Computed values

With r²SCAN, we obtain for CSi2Ge2 (Cm, no. 8) a density of states within about 0.2 eV of the Fermi level of 0.050 states/eV per atom.

With r2SCAN+D3(BJ)-ATM, we obtain for BaSnTeO6 (P-6c2) (remark: without LO-TO splitting) a highest zone-center phonon frequency of 695 cm⁻¹.

Measurements on MoSSe (Janus 2H-type monolayer, P3m1) find a highest zone-centre phonon of 444 cm⁻¹ (monolayer, 10 K, Raman). With GGA-PBEsol, we obtain for MoSSe (Pnma) (remark: without LO-TO splitting) a highest zone-center phonon frequency of 361 cm⁻¹.

Calculations on Ca2HgO2Cl2 (C2/m) with MACE-MPA-0+D3(BJ) (machine-learned potential) (remark: without LO-TO splitting) yield a highest zone-center phonon frequency of 565 cm⁻¹.